SrIrSn (space group P4/nmm) was studied in DFT-LDA, where its calculated energy gap equals 0.00 eV.
Within AM05, Ag2ScAlO4 (space group P-3m1) (superlattice period 1 + 1) is found to have a calculated energy gap of 1.58 eV.
SnGe3O6 (space group R3) was studied in rVV10, where its calculated energy gap equals 2.87 eV.
Ag2Zn2In2Se3S3 (space group P1) was studied in HSE06 hybrid DFT, where its calculated energy gap equals 1.26 eV.
ordered AlP0.25As0.75 (space group Amm2) (under 6 GPa) was studied in WC, where its calculated energy gap equals 1.04 eV.
Zn4SeS2Te (space group Cm) was studied in DFT-LDA, where its calculated energy gap equals 0.54 eV.
Within HSE06 hybrid DFT, CdSnS2 (space group C2/m) (+2.4% biaxial strain in (001), no Poisson relaxation) is found to have a calculated energy gap of 0.42 eV.
Within MS0, Fe2MnPd (space group Cmmm) (remark: not the ground state) is found to have a calculated energy gap of 0.00 eV.
AlGaSe5 (space group I-4) (at 2 GPa) was studied in PBEsol+D3(BJ), where its calculated energy gap equals 1.57 eV.
Within vdW-DF-cx, W4NiGaC2 (space group P-6m2) is found to have a calculated energy gap of 0.00 eV.
Within DFT (PBEsol), MoN2 (space group P-6m2) (at 8 GPa) is found to have a calculated energy gap of 1.00 eV.
Within DFT-LDA, YBi3O4Se2 (space group Amm2) (+1% biaxial strain in (001), no Poisson relaxation) is found to have a calculated energy gap of 1.16 eV.
ε-InSe (+2.4% biaxial strain in (0001), no Poisson relaxation) was studied in r2SCAN+D4, where its calculated energy gap equals 0.46 eV. In experiments on unstrained InSe (P-6m2), the band gap is 1.31 eV (4 K, near-band-edge photoluminescence peak).
RbSr2O6At (space group R-3) was studied in HISS+SOC, where its calculated energy gap equals 4.14 eV.
Within PBEsol+D3, Mg3Cd4S5Se2 (space group R3m) (on the lattice of Mg3Zn4S5Se2) is found to have a calculated energy gap of 2.06 eV.
La2TiNbGe2 (space group P-4m2) (+2% biaxial strain in the (001) plane) was studied in TM (remark: doubtful: the cell isn't fully relaxed), where its calculated energy gap equals 0.00 eV.